* tetragonal Ti3NbPd2 (P4/mmm, No. 123): BEEF-vdW average volume per atom 16.5 Å³ per atom
* Mg5Zn2O7 (I4/mmm), at 10 GPa: r²SCAN theoretical lowest direct bandgap 4.747 eV
* orthorhombic TiNb2Co (Imm2, No. 44), in the TiMo2Co lattice: GGA-PBEsol (remark: doubtful: the cells may be in different spin or electronic states, so their differences needn't come from the stated change) density of states within about 0.2 eV of the Fermi energy 1.124 states/eV per atom
* trigonal VWP2 (P-3m1, No. 164): PET-OMat-S (machine-learned potential) elastic stiffness constant C44 223.0 GPa, Poisson's ratio (Hill) 0.214, vL (polycrystal) 6.441 km/s, transverse elastic wave velocity in the polycrystal 3.885 km/s, Debye temperature from elastic wave velocities 531.4 K
* Na2CdSiSe4 (I-42m): r²SCAN static εr 14.7
* tetragonal Al2PSb (I-42d, No. 122): LDA average volume per atom 24.0 Å³ per atom
* tetragonal Cd4SnS5 (I4/mmm, No. 139): LDA theoretical bandgap energy 0.00 eV
* NaZr2PTe2 (R-3m), on the lattice of NaZr2AsTe2: r²SCAN lowest ω_opt(Γ) (< 0 if imaginary) 74.14 1/cm
* tetragonal CsSrH2F (P4/mmm, No. 123): r2SCAN+D3(BJ)-ATM average volume per atom 22.1 Å³ per atom
* orthorhombic PbBiO2Cl (Cmcm, No. 63): r²SCAN average volume per atom 19.7 Å³ per atom [experiment: volume 19.49 Å³/atom (diffraction)]
* rhombohedral In3AlSb2As2 (R3m, No. 160): r²SCAN average volume per atom 30.3 Å³ per atom
* rhombohedral Mg2IrCu3 (R-3m, No. 166): HSE theoretical bandgap energy 0.00 eV
* tetragonal AgHg2AlTe4 (I-42m, No. 121), under 1.5 GPa pressure: HSE (remark: without LO-TO splitting) maximum zone-center phonon frequency (no LO-TO splitting) 313 1/cm
* tetragonal Pt2AuIn (P4/mmm, No. 123): MS1 average volume per atom 16.3 Å³ per atom
* monoclinic Mg4ZnS2TeSe2 (Cm, No. 8): BEEF-vdW formation enthalpy -1.15 eV atom⁻¹
* tetragonal Rb3NbO4 (I4/mmm, No. 139): TASK theoretical lowest direct bandgap 0.580 eV
* Pt6MgAl (Fm-3m): EAM (force field) bulk elastic modulus 238 GPa
* trigonal GaAl2P3 (P3m1, No. 156): HSE theoretical lowest direct bandgap 3.048 eV
* trigonal LaAlSi2 (P-3m1, No. 164): PET-MAD-S 1.6 (machine-learned potential) (remark: without LO-TO splitting) maximum zone-center phonon frequency (no LO-TO splitting) 375 1/cm
* orthorhombic ZrPb3O8 (C222, No. 21): HSE average volume per atom 15.3 Å³ per atom
* Ga3BP4 (P-4m2), +2.25% biaxial strain in the (001) plane: LDA ΔE vs. the undeformed cell 9.167 meV per atom, mean in-plane stress σ∥ (positive = tensile) 3.647 GPa
* monoclinic Li3ClIBr (Cc, No. 9): r²SCAN ε∞ (isotropic average) 2.756, n_avg (long-wavelength limit, mean over directions) 1.660
* orthorhombic Ba2Au2Sn (Immm, No. 71), biaxially strained by +1.5% in the (100) plane: AM05 theoretical bandgap energy 0.00 eV
* tetragonal CaZnSn (P4/nmm, No. 129): MS2 (remark: doubtful: it includes the strain energy of another functional's geometry) formation enthalpy -0.49 eV atom⁻¹
* cubic SrZn2Y (Fm-3m, No. 225): PET-OMat-S (machine-learned potential) average volume per atom 25.8 Å³ per atom
* tetragonal BaPdSiGe2 (I4mm, No. 107): GGA-PBEsol (remark: without LO-TO splitting) maximum zone-center phonon frequency (no LO-TO splitting) 283 1/cm
* Na2Al2STeSe2 (C2): PET-MAD-S 1.6 (machine-learned potential) formation enthalpy -1.19 eV atom⁻¹
* cubic Sc3AlN4 (Pm-3m, No. 221), -1.5% strain applied along the [001] axis: HSE average volume per atom 10.6 Å³ per atom
* LaHfC (Pmmn): GGA-PBEsol density of states within about 0.2 eV of the Fermi energy 0.869 states/eV per atom, Hill-averaged shear modulus GH 29.49 GPa, VRH-averaged elastic modulus E 73.32 GPa, intraband plasma frequency ωp (isotropic average) 3.268 eV, directionally averaged resistivity–mean free path product 15.60 10⁻¹⁶ Ω m², Poisson's ratio (Hill) 0.243
* Sc2PtCuAl4 (Amm2): PET-MAD-S 1.6 (machine-learned potential) bulk elastic modulus 101 GPa
* cubic ScZrMn4 (F-43m, No. 216): GGA-PBEsol formation enthalpy -0.20 eV atom⁻¹
* monoclinic SrAs3 (C2/m, No. 12): SevenNet-l3i5 (machine-learned potential) average volume per atom 26.6 Å³ per atom